Mg5STe4 in R3m by PBE => atomic volume 32 Å³ per atom
gallium aluminum arsenide Ga5AlAs6 in Cm, +0.75% (001) biaxial strain by PBE => atomic volume 24 Å³ per atom
4H-silicon carbide in P63mc, -1.2% (0001) biaxial strain by PET-OMAD-S (machine-learned potential) => atomic volume 10 Å³ per atom [measured: unstrained SiC (R3m): volume 10.33 Å³/atom (diffraction)]
Ru2Si in Pnma, +2% biaxial strain in the (100) plane by PET-OMat-S (machine-learned potential) => atomic volume 14 Å³ per atom